Task: estimate the the free ion's multiplets result for tetragonal SmAg5Sb2 (space group P4/nmm, no. 129).
Answer: free f ion's effective moment at 300 K 1.6 μB

Task: estimate the DFT (PBE) result for LaTaO4 (space group Cmcm).
Answer: volume 14.6 Å³/atom
When LaTaO4 (Cmc21) is measured, the volume is 13.70 Å³/atom (diffraction).

Task: estimate the r2SCAN+rVV10 result for YMnSi (space group P4/nmm).
Answer: volume 19.1 Å³/atom

Task: estimate the DFT (r2SCAN) result for RbAgO$_2$ (space group Cmcm).
Answer: volume 21.2 Å³/atom

Task: estimate the DFT (PBE) result for Ta2TcFe (space group Fm-3m).
Answer: largest atomic moment 1.22 μB, magnetisation 0.00 T, size of the spin polarisation at Fermi level 0.0 % and lead of parallel spins over the best other order -13 meV per magnetic atom

Task: estimate the r2SCAN+U+rVV10 result for CsTlCr$_2$Cl$_6$ (space group Cc).
Answer: density 4.23 g/cm³

Q: What does r2SCAN+U give for GdYFe$_2$O$_6$ (space group Pmc2$_1$) (remark: the magnetic order is undecided)?
A: The largest atomic moment is 6.85 μB.

Q: What does DFT (r2SCAN) give for Ca$_3$Ir$_2$Zn$_2$Si$_4$ (space group Immm)?
A: The magnetic moment is 0.00 μB/atom.

Q: What does r2SCAN+rVV10 give for KMgCl$_3$ (space group Pm$\bar{3}$m)?
A: The computed band gap is 5.35 eV.

Q: What does r2SCAN+rVV10 give for YBiTeS$_2$ (space group R3m)?
A: The formation energy is -1.32 eV/atom.

Q: What does r2SCAN+rVV10 give for CaZrF$_6$ (space group P2$_1$/m)?
A: The formation energy is -4.20 eV/atom.

Task: estimate the DFT (PBE) result for YFe4Si2 (space group Pnnm).
Answer: density 6.40 g/cm³, energy above competing phases 1 meV/atom, cohesive energy 5.19 eV/atom and states at Fermi level 0.74 per eV per atom

Q: What does r2SCAN+rVV10 give for CdMn$_4$Se$_5$ (space group I$\bar{4}$)?
A: The largest altermagnetic splitting is 0.24 eV, the mean altermagnetic splitting is 0.057 eV and the lead of the best altermagnetic order over the best other is 3.2 meV per magnetic atom.

Task: estimate the DFT (r2SCAN) result for Y$_2$CoRu$_3$ (space group R$\bar{3}$m).
Answer: magnetic moment 0.14 μB/atom

Q: What does DFT (r2SCAN) give for Ag$_2$F$_3$ (space group Pnma)?
A: The formation energy is -1.25 eV/atom.

Task: estimate the DFT (r2SCAN) result for Cr$_5$ReB$_4$ (space group Amm2).
Answer: largest atomic moment 0.94 μB, magnetisation 0.00 T, size of the spin polarisation at Fermi level 0.0 % and lead of parallel spins over the best other order -15.9 meV per magnetic atom

Q: What does hybrid DFT (HSE06) give for LuBiSe$_3$ (space group Fddd)?
A: The computed band gap is 1.66 eV.

Task: estimate the DFT (r2SCAN) result for Li$_2$YScO$_4$ (space group P2/c).
Answer: electronic permittivity by r2SCAN 3.74

Task: estimate the r2SCAN+U result for MgMn$_2$(BO$_3$)$_2$ (space group P2$_1$2$_1$2).
Answer: largest altermagnetic splitting 0.36 eV, mean altermagnetic splitting 0.076 eV and lead of the best altermagnetic order over the best other 0.5 meV per magnetic atom

Q: What does r2SCAN+rVV10 give for Cs$_3$PdPb$_5$Te (space group P2$_1$/m) (NSP calculation)?
A: The formation energy is -0.53 eV/atom.

Task: estimate the DFT (r2SCAN) result for Cs$_2$Ga$_2$GeAs$_4$ (space group Ibam).
Answer: electronic permittivity by r2SCAN 7.71

Task: estimate the HSE06+D3 result for SrBi$_2$Se$_2$S$_2$ (space group R$\bar{3}$m).
Answer: computed band gap 1.22 eV

Q: What does DFT (r2SCAN) give for ArTl$_2$PdF$_6$ (space group I4/mmm)?
A: The magnetic moment is 0.00 μB/atom.

Task: estimate the DFT (r2SCAN) result for Rb$_2$OsTaO$_6$ (space group Imma).
Answer: magnetic moment 0.00 μB/atom